| Crystal | Space group | Functional | Result | lab value |
|---|---|---|---|---|
| Lu2OCl | P-3m1 | r²SCAN+rVV10 | magnetic moment 0.00 μB per atom | - |
| potassium copper titanium selenide K2Cu2TiSe4 | P222, no. 16 | HSE06 | calculated band gap 1.75 eV | - |
| manganese cobalt boride MnCoB | Pbam, no. 55 | r²SCAN | volume 9.3 Å³ per atom | - |
| NaNb3O8 | C2/c | GGA-PBEsol | volume 12.2 Å³ per atom | NaNb3O8 (Pmmn): volume 14.05 Å³/atom (diffraction) |